Simulation summary

When tetragonal TiGa₂Al (#139) is calculated with HSE06 hybrid DFT, the density of states within about 0.2 eV of the Fermi level is 0.311 states/eV per atom, the mean Fermi velocity is 6.447 10⁵ m/s, the shear modulus (Hill average) is 88.38 GPa, the Young's modulus (Hill average) is 210.4 GPa, the elastic constant C11 is 216.6 GPa and the elastic constant C12 is 82.32 GPa.
We ran PET-OMat-S (machine-learned potential) on hexagonal AuAl (#194) and found that its volume is 18.9 Å³/atom.
When Tl2PbI2Cl2 (Cm) is calculated with DD-RSH-CAM, the calculated band gap is 3.50 eV.
In experiments on K2UO4 (I4/mmm), the volume is 17.62 Å³/atom (diffraction). We ran r2SCAN meta-GGA on tetragonal K₂UO₄ (#139) and found that its volume is 17.8 Å³/atom.
We ran GGA-PBEsol on tetragonal NbAuIn₂ (#123) and found that its resistivity times mean free path, ρλ (mean over directions) is 20.45 10⁻¹⁶ Ω m², its resistivity times mean free path, ρλ (in the basal plane) is 21.33 10⁻¹⁶ Ω m², its resistivity times mean free path, ρλ (along c) is 18.91 10⁻¹⁶ Ω m², its Poisson's ratio (Hill average) is 0.324, its longitudinal speed of sound in a polycrystal is 4.215 km/s and its transverse speed of sound in a polycrystal is 2.151 km/s.
We ran PET-OMat-S (machine-learned potential) on tetragonal ordered In₀.₅Ga₀.₅N (#115) (at 10 GPa) and found that its volume is 13.0 Å³/atom.
When tetragonal ordered NaAl₀.₅Ga₀.₅Se₂ (#82) is calculated with PET-OMAD-S (machine-learned potential), the bulk modulus is 29 GPa.
We ran r2SCAN meta-GGA on tetragonal Sc₆CoNi₃Zn₂ (#107) (biaxially strained by +1.6% in the (001) plane, cell otherwise fixed) and found that its lowest optical phonon at the zone centre (negative if imaginary) is 75.46 cm⁻¹.
When Hf2Zr2CN (Cmmm) is calculated with r2SCAN meta-GGA, the calculated band gap is 0.00 eV.
We ran WC on tetragonal Ba₂NiAgN (#123) and found that its density of states within about 0.2 eV of the Fermi level is 0.494 states/eV per atom.
When orthorhombic ordered Cd₀.₄Hg₀.₆S₀.₆Se₀.₄ (#44) (-1.2% equibiaxial strain in (001)) is calculated with PET-OMat-S (machine-learned potential) (remark: without LO-TO splitting), the top optical phonon is 252 cm-1.
When monoclinic ScGe₂SbSeS₄ (#8) is calculated with HSE12+SOC, the hole mass (harmonic mean over directions) is 0.335 m_e.
When spinel ZnIn₂O₄ is calculated with r2SCAN meta-GGA, the volume is 12.7 Å³/atom.
When hexagonal YAuSn (#186) is calculated with HSE06 hybrid DFT, the calculated band gap is 0.00 eV.
We ran PBE0 on orthorhombic AlB₄N₃P₂ (#44) and found that its calculated smallest direct gap is 2.484 eV.
When tetragonal Sc₂AlN₃ (#139) (under uniaxial strain of +2.25% in the [001] direction, other dimensions fixed) is calculated with HSE06 hybrid DFT, the lowest optical phonon at the zone centre (negative if imaginary) is 62.72 cm⁻¹.